Calculated properties

r²SCAN predicts that Pt4 Si4 Ti1 Zr3 in Pm ((001) plane strained biaxially by +2%, remaining dimensions unchanged) has a ⟨dNN⟩ of 2.572 Å, a min. Pt–1NN distance of 2.442 Å and a longest Pt bond length in the first coordination shell of 3.097 Å.

PBE gives zinc(II) oxide in F-43m ((111) plane strained biaxially by +2%, remaining dimensions unchanged) a ⟨dNN⟩ of 2.021 Å, a min. O–1NN distance of 2.021 Å and a longest O bond length in the first coordination shell of 2.029 Å.

PBEsol predicts that Ge1 Ni2 Si1 in Pmn21 ((001) plane strained biaxially by +2%, remaining dimensions unchanged) has a ⟨dNN⟩ of 2.318 Å, a min. Ge–1NN distance of 2.362 Å and a longest Ge bond length in the first coordination shell of 2.814 Å.

PBE predicts that Hf1 N3 Zr2 in P21/m (uniaxial strain ∥ [100]: +1.5%, transverse dimensions constant) has a ⟨dNN⟩ of 2.271 Å, a min. Zr–1NN distance of 2.296 Å and a longest Zr bond length in the first coordination shell of 2.346 Å.

r²SCAN gives Al1 Si2 Y2 in Immm ((001) plane strained biaxially by +1.5%, remaining dimensions unchanged) a ⟨dNN⟩ of 2.714 Å, a min. Si–1NN distance of 2.426 Å and a longest Si bond length in the first coordination shell of 2.667 Å.

r²SCAN predicts that Al12 Mo1 Ta1 Ti2 in P4/mmm (+3% [110]/[001] shear strain) has a ⟨dNN⟩ of 2.686 Å, a min. Ta–1NN distance of 2.692 Å and a longest Ta bond length in the first coordination shell of 2.899 Å.

PBEsol gives Cd3PSb in Cmme (on the lattice of Cd3PAs) a ⟨dNN⟩ of 2.630 Å and an average Sb-site bond length (6 nearest neighbors) of 2.814 Å.

PBEsol predicts that ScInO3 in R32 (on the lattice of ScGaO3) has a ⟨dNN⟩ of 1.995 Å and an average In-site bond length (6 nearest neighbors) of 2.098 Å.

PBE+D3(BJ) gives kochkarite (PbBi4Te7) in P-3m1 (uniaxial strain ∥ [11-20]: +2.4%, transverse dimensions constant) a ⟨dNN⟩ of 3.122 Å, a min. Pb–1NN distance of 3.211 Å and a longest Pb bond length in the first coordination shell of 3.240 Å.

PBE predicts that Cd1 Fe2 O6 Sr3 in C2/m ((100) plane strained biaxially by +1.6%, remaining dimensions unchanged) has a ⟨dNN⟩ of 2.153 Å, a min. Sr–1NN distance of 2.674 Å and a longest Sr bond length in the first coordination shell of 2.793 Å.

PBEsol predicts that elpasolite (dipotassium sodium hexafluoroaluminate) ((110) plane strained biaxially by +3%, remaining dimensions unchanged) has a ⟨dNN⟩ of 2.088 Å, a min. K–1NN distance of 2.880 Å and a longest K bond length in the first coordination shell of 2.973 Å.

PBE predicts that Al1 La2 Lu1 O6 in R-3 ((0001) plane strained biaxially by -2.25%, remaining dimensions unchanged) has a ⟨dNN⟩ of 2.022 Å, a min. Lu–1NN distance of 2.137 Å and a longest Lu bond length in the first coordination shell of 2.137 Å.

PBEsol gives wurtzite cadmium(II) sulfide in P63mc (+6.75% [0001]/[1-100] shear strain) a ⟨dNN⟩ of 2.519 Å, a min. S–1NN distance of 2.519 Å and a longest S bond length in the first coordination shell of 2.530 Å.

PBE predicts that Cu4CoNiSn2 in Amm2 (+2.4% uniaxial strain along [001], other dimensions held) has a ⟨dNN⟩ of 2.589 Å, a min. Cu–1NN distance of 2.529 Å and a longest Cu bond length in the first coordination shell of 2.951 Å.

rev-vdW-DF2 predicts that C5 Ge1 Si4 Sn2 in P3m1 ((0001) plane strained biaxially by +2%, remaining dimensions unchanged) has a ⟨dNN⟩ of 2.006 Å, a min. Sn–1NN distance of 2.084 Å and a longest Sn bond length in the first coordination shell of 2.286 Å.

PBE predicts that K6 Nb1 Se16 Ta1 in C2 ((001) plane strained biaxially by +2%, remaining dimensions unchanged) has a ⟨dNN⟩ of 2.664 Å, a min. Nb–1NN distance of 2.666 Å and a longest Nb bond length in the first coordination shell of 2.687 Å.

PBEsol predicts that S8 Sn3 Ti1 in R-3m ((0001) plane strained biaxially by +2.25%, remaining dimensions unchanged) has a ⟨dNN⟩ of 2.508 Å, a min. Sn–1NN distance of 2.584 Å and a longest Sn bond length in the first coordination shell of 2.593 Å.

PBEsol gives Nb1 Si4 Ta1 Zr2 in Pmmm (cell parameters taken from NbTaV2Si4) a ⟨dNN⟩ of 2.523 Å and an average Zr-site bond length (12 nearest neighbors) of 2.747 Å.

PBE predicts that Al2 Bi1 O6 Sc1 in R3 (uniaxial strain ∥ [0001]: +1.6%, transverse dimensions constant) has a ⟨dNN⟩ of 1.977 Å, a min. Al–1NN distance of 1.888 Å and a longest Al bond length in the first coordination shell of 2.022 Å.

r²SCAN predicts that Sc4GeO8 in C2/m (on the lattice of Ga4GeO8) has a ⟨dNN⟩ of 1.925 Å and an average distance from the Sc site to the atoms in its nearest-neighbour shell of 2.076 Å.

PBE predicts that orthorhombic nickel germanide in Pnma (+4.5% [100]/[010] shear strain) has a ⟨dNN⟩ of 2.354 Å, a min. Ge–1NN distance of 2.354 Å and a longest Ge bond length in the first coordination shell of 2.524 Å.

r²SCAN gives a 2D form of Cu1 Mo1 O6 Te1 a ⟨dNN⟩ of 1.849 Å, a z_max − z_min of the atomic positions of 7.591 Å, a lattice constant a of 5.145 Å and an average Cu-site bond length (4 nearest neighbors) of 2.039 Å.

PBE gives LiAg3O2 in Ibam (+2% biaxial strain in the (001) plane, other dimensions held) a ⟨dNN⟩ of 2.126 Å, a min. O–1NN distance of 2.093 Å and a longest O bond length in the first coordination shell of 2.169 Å.

PBEsol predicts that rhombohedral AlLaO3 in R-3c (cell parameters taken from AlInO3) has a ⟨dNN⟩ of 1.996 Å and an average La-site bond length (6 nearest neighbors) of 2.575 Å.

LDA predicts that Ba1 Cu3 O4 in Cmmm (+2.4% [100]/[001] shear strain) has a ⟨dNN⟩ of 2.002 Å, a min. Cu–1NN distance of 1.887 Å and a longest Cu bond length in the first coordination shell of 1.926 Å.

PBE gives a 2D form of Pt1 S4 Sn1 (strained +1% along both in-plane axes) a ⟨dNN⟩ of 2.444 Å, a z_max − z_min of the atomic positions of 2.778 Å, a min. S–1NN distance of 2.410 Å and a longest S bond length in the first coordination shell of 2.599 Å.

PBE predicts that Ga1 Ni2 Zn1 in Pmm2 (uniaxial strain ∥ [001]: +1.5%, transverse dimensions constant) has a ⟨dNN⟩ of 2.510 Å, a min. Ga–1NN distance of 2.486 Å and a longest Ga bond length in the first coordination shell of 3.036 Å.

PBE gives Cd1 Mg3 O4 in P3m1 (+3.6% [0001]/[11-20] shear strain) a ⟨dNN⟩ of 2.011 Å, a min. Mg–1NN distance of 1.983 Å and a longest Mg bond length in the first coordination shell of 2.030 Å.

PBEsol gives Cd3 Se2 Te1 in Cmc21 (uniaxial strain ∥ [100]: -3.6%, transverse dimensions constant) a ⟨dNN⟩ of 2.631 Å, a min. Te–1NN distance of 2.766 Å and a longest Te bond length in the first coordination shell of 2.777 Å.

r²SCAN gives a 2D form of Mo3 Ta1 Te8 a ⟨dNN⟩ of 2.737 Å, a z_max − z_min of the atomic positions of 3.686 Å, a lattice constant a of 3.589 Å, a b-axis length of 12.45 Å and an average Te-site bond length (3 nearest neighbors) of 2.747 Å.

PBEsol predicts that rhombohedral caesium germanium bromide (+0.75% [0001]/[11-20] shear strain) has a ⟨dNN⟩ of 2.869 Å, a min. Ge–1NN distance of 2.613 Å and a longest Ge bond length in the first coordination shell of 2.900 Å.

PBE+D3(BJ) gives hafnium tetrachloride in P2/c (remark: doubtful) a ⟨dNN⟩ of 2.376 Å and a lattice constant a of 6.306 Å. Measurements on it find a = 6.327, b = 7.377, c = 6.2 Å (diffraction, on the paper's own axes).